At the B3LYP level, Ca16O48PdSn15 [R3, no. 146] shows a mean atomic volume of 13.6 Å^3/atom.

At the HSE06 level, Fe2Ni11O14 [P-1, no. 2] shows a net spin moment of 0.30 μB/atom.

According to RPA, on RPBE's structures, a (311)-oriented surface of Ir2Ti [Cmmm, no. 65] (sites: 1) has a RPA adsorption energy of F of -1.67 eV.

According to r²SCAN, F5InMg [P-1, no. 2] has a mean atomic volume of 13.8 Å^3/atom.

According to LDA, PaRhIr2Au2 [C2/m] has a calculated band gap of 0.00 eV.

According to r²SCAN, Pt2SnU2 [P42/mnm, no. 136] has a mean atomic volume of 22.6 Å^3/atom.

According to r²SCAN, Mn3MoN4 [I-42m, no. 121] (elements: metals) has a formation energy E_f of the most favorable swap defect between two different elements of 2.24 eV.

According to r2SCAN+rVV10, a (010)-oriented surface of OsRuS4 [P21/c, no. 14] (against: TiO2) has a semi-local DFT ionization potential (IP) of 5.25 eV and an electron affinity (semilocal DFT) of 4.87 eV.

At the r²SCAN level, a (001)-oriented surface of PbW2 [I4/mmm, no. 139] shows a γ_surf of 0.28 J m⁻².

According to band alignment in G0W0 (on r2SCAN's bands), a (110)-oriented surface of BiMgO6Sb [P-421m, no. 113] has an E_vac − E_VBM (G0W0, lowest-energy surface) of 9.13 eV and an electron affinity χ at the G_0W_0 level of 7.09 eV.

According to PBEsol against the same mixture relaxed again, C2TiV2Zn [P63/mmc, no. 194] (compare: mixture) has a PBEsol energy relative to the mixture of competing phases of 8 meV atom⁻¹.

At the r²SCAN level, AsGe31MoSi16Sn15 [P1, no. 1] shows an enthalpy of formation of 0.07 eV/atom.

At the HSE06 level, calcium pyrovanadate (Ca2V2O7) [P41212, no. 92] shows a calculated band gap of 4.83 eV. Experiment gives Ca2V2O7 (P-1) a band gap of 2.67 eV (powder, UV-visible absorption edge).

At the G0W0 from r2SCAN level, alpha-strontium metatantalate (start: r²SCAN) shows a minimum direct band gap Eg (G0W0 on r2SCAN) of 5.28 eV and a minimum direct gap minus fundamental gap from G0W0 on top of r2SCAN of 0.00 eV. Measurements on it find a band gap of 4.4 eV (orthorhombic).

According to r²SCAN, a (20-1)-oriented surface of BiCaO6VZn [P21/m, no. 11] has an ionization energy of 6.07 eV.

At the learned potential, on a structure that it relaxed and DFT didn't level, the (110) surface of Fe2Au [I4/mmm] (slab: large) shows a ΔE_F* (MLFF energy and relaxation, not DFT-relaxed) of -0.90 eV.